In experiments on HfO2 (P21/c), the volume is 11.53 Å³/atom (diffraction). With HSE06, we obtain for HfO2 [P42/nmc] a volume per atom of 11.1 Å3/atom. Calculations on cubic C1 Cu2 Si1 W3(111) surface [Fd-3m] (slab: large) with r2SCAN yield a nitrogen adsorption energy calculated with the r²SCAN functional of -1.93 eV, an oxygen adsorption energy calculated with the r²SCAN functional of -1.97 eV and a r²SCAN adsorption energy difference ΔE_N* − ΔE_O* of 0.04 eV. With r2SCAN, we obtain for trigonal Ru3 Zn1(0001) surface [P-3m1] a surface energy γ of 1.00 J m⁻². Calculations on hexagonal zirconium monoxide [P-62m] with r2SCAN yield a shear elastic modulus of 127 GPa and a Young's modulus (Y) of 316 GPa.